DFT results

We ran DFT (r2SCAN) on cubic KYPt4 (F-43m) and found that its magnetization M is 0.00 μB/atom.

When monoclinic sodium silicide (C2/c) is calculated with r2SCAN+rVV10, the V/N is 23.2 A^3/atom. Experiment gives it a volume of 24.23 Å³/atom (293 K, diffraction).

When Sr10Ni5O19 (Immm) is calculated with DFT (r2SCAN) (remark: the magnetic order is undecided), the highest magnetic moment on any atom is 0.74 Bohr magnetons, the volume magnetization μ0M is 0.07 T, the magnitude of the spin polarisation of the Fermi-level density of states is 72 % and the energy advantage of parallel spin alignment over the best alternative arrangement is 0.0 meV per magnetic atom.

We ran hybrid DFT (HSE06) on Hf5Ti11O32 (I-4m2) and found that its computed direct band gap is 3.81 eV.

When tetragonal Mg11Zn4CrS16 (I4/mmm) is calculated with DFT (r2SCAN), the B0 is 83 GPa.

When orthorhombic La2RhCu2 (Cmcm) is calculated with DFT (r2SCAN), the density of states at the Fermi level is 0.575 per eV per atom.

We ran DFT (PBEsol) on trigonal Li2Sc2Zr5N8 (P3m1) and found that its V/N is 11.1 A^3/atom.

When monoclinic potassium ferrite (C2/c) is calculated with r2SCAN+U, the G-modulus is 14 GPa and the tensile modulus is 36 GPa.